Formula  Space group  Functional  Result  experiment
Ti7Pt2B10  Cmmm  PBE  calculated bandgap 0.00 eV  -
Rb3(OH)3·2H2O  No. 44  r²SCAN+rVV10  magnetic moment per atom 0.00 Bohr magnetons per atom  -
CsHgCl3  No. 62  r²SCAN+rVV10  density 4.80 g/cm3; cohesive energy per atom 2.59 eV atom⁻¹  -
GdPt8  No. 166  PBE  formation energy per atom -0.35 eV atom⁻¹  -
Be9B40  No. 1  r2SCAN  density 2.36 g/cm3; E_hull (compound itself excluded from the hull) 39 meV atom⁻¹; cohesive energy per atom 5.81 eV atom⁻¹  -
CsKCdO2  No. 62  r2SCAN  formation energy per atom -1.23 eV atom⁻¹  -
Ca2CdP2  No. 36  HSE06  calculated E_g^dir 2.09 eV  optical gap 1.98 eV (at an unstated temperature, by optical measurements)
Lu2PaS4  No. 10  r2SCAN  formation energy per atom -2.10 eV atom⁻¹  -